We ran MACE-MPA-0 (machine-learned potential) on hexagonal InSb₂Ti₆ in P6̄2m, hexagonal and found that its volume is 19 Å³/atom.
When orthorhombic HfN₈Ti₆Zr in Fmmm, orthorhombic is calculated with GFN1-xTB (tight binding), the volume is 9 Å³/atom.
When Ta3WMo8 in Immm is calculated with PET-OMat-S (machine-learned potential), the volume is 16 Å³/atom.
We ran r2SCAN meta-GGA on rhombohedral Ag₆Al in R3̄, rhombohedral and found that its volume is 17 Å³/atom.
We ran PET-OMat-S (machine-learned potential) on orthorhombic LaNSeSr in Pca2₁, orthorhombic and found that its volume is 27 Å³/atom.
We ran DFT (PBEsol) on tetragonal AlMnSi in I4mm, tetragonal and found that its volume is 12 Å³/atom.
We ran PET-MAD-S 1.6 (machine-learned potential) on hexagonal InLaPdPt in P6̄m2, hexagonal and found that its volume is 22 Å³/atom.
We ran r2SCAN meta-GGA on CsK2Cl3 in Immm and found that its volume is 35 Å³/atom.
When orthorhombic Sb₃Sc₂TeY₂ in Cmmm, orthorhombic is calculated with PET-OMat-S (machine-learned potential), the volume is 28 Å³/atom.
When tetragonal Ta₂Ti in I4/mmm, tetragonal is calculated with EAM (force field), the volume is 18 Å³/atom.
We ran PET-OMAD-S (machine-learned potential) on tetragonal Ge₄Hf₃Sb₄Sc in I4mm, tetragonal and found that its volume is 20 Å³/atom.
When CaCuO2 in Cmmm is calculated with DFT (PBEsol), the volume is 11 Å³/atom.
When HfZr2S2TeSe3 in Cm is calculated with rVV10, the volume is 26 Å³/atom.
When InSb (F-43m) is measured, the volume is 34.12 Å³/atom (diffraction). We ran r2SCAN meta-GGA on wurtzite InSb and found that its volume is 35 Å³/atom.
When monoclinic Na₅O₅Sb in C2/m, monoclinic is calculated with r2SCAN meta-GGA, the volume is 13 Å³/atom.
We ran PET-OMAD-S (machine-learned potential) on monoclinic Cd₅Pb₃Se₄Sn₂Te₆ in C2, monoclinic and found that its volume is 28 Å³/atom.